With r2SCAN, we obtain for Cu2Zr2O5 (Immm) a volume of 12.0 Å³ per atom.

With r2SCAN+U, we obtain for ScAlZrO5 (No. 2) (spin polarisation off) a volume of 10.7 Å³ per atom.

With r2SCAN, we obtain for Cs2HgSn (No. 63) a volume of 46.7 Å³ per atom.

With r2SCAN, we obtain for tetragonal MnV2O4 (No. 141) a volume of 10.9 Å³ per atom. Experimentally, MnV2O4 (Fd-3m) has a volume of 11.04 Å³/atom (diffraction).

Calculations on CrAgAl2 (No. 164) with r2SCAN yield a volume of 16.7 Å³ per atom.

Calculations on AuTaWTe5 (P-1) with r2SCAN+rVV10 yield a volume of 26.1 Å³ per atom.

With r2SCAN+U, we obtain for K2Mn7Fe4O20(OH)2 (P1) a volume of 10.2 Å³ per atom.

With r2SCAN, we obtain for Zn3N2 (R-3m) a volume of 11.9 Å³ per atom.

Calculations on SiSe (silicon monoselenide) (No. 2) with r2SCAN+rVV10 yield a volume of 24.8 Å³ per atom.

With r2SCAN+rVV10, we obtain for HgZn2In4Se9 (No. 156) a volume of 26.1 Å³ per atom.

With r2SCAN, we obtain for GaAsSe (No. 55) a volume of 25.8 Å³ per atom.

Calculations on Hf3Tc4Zn (No. 229) with r2SCAN yield a volume of 16.4 Å³ per atom.

With r2SCAN+U, we obtain for SrRuO(O2)2 (P4/mcc) a volume of 12.2 Å³ per atom.

With r2SCAN, we obtain for W3Ni (No. 129) a volume of 14.6 Å³ per atom.

With r2SCAN+rVV10, we obtain for La2Pd2S5 (I4/m) a volume of 22.5 Å³ per atom.

With r2SCAN, we obtain for Na3Li2Fe3Zr2Ti2O15 (No. 143) a volume of 11.3 Å³ per atom.

With r2SCAN+rVV10, we obtain for BaAl2Si2O8 (P-3) a volume of 14.5 Å³ per atom. Experiment gives BaAl2Si2O8 (P21/c) a volume of 14.35 Å³/atom (diffraction).

Calculations on SrIr2O5 (No. 57) with r2SCAN+rVV10 yield a volume of 11.7 Å³ per atom.

Calculations on LaGeO2(PO4) (No. 4) with r2SCAN+rVV10 yield a volume of 12.9 Å³ per atom.

Calculations on V3In (Cmcm) with r2SCAN yield a volume of 15.6 Å³ per atom.

With r2SCAN+U+rVV10, we obtain for MgCr(CO3)2 (No. 140) a volume of 10.9 Å³ per atom.

Calculations on CrN2 (chromium dinitride) (No. 187) with r2SCAN yield a volume of 7.8 Å³ per atom.

With r2SCAN+U+rVV10, we obtain for FeZrF7 (No. 15) a volume of 12.5 Å³ per atom.

With r2SCAN, we obtain for ordered Sn0.25Ge0.25Si0.5 (No. 2) a volume of 24.4 Å³ per atom.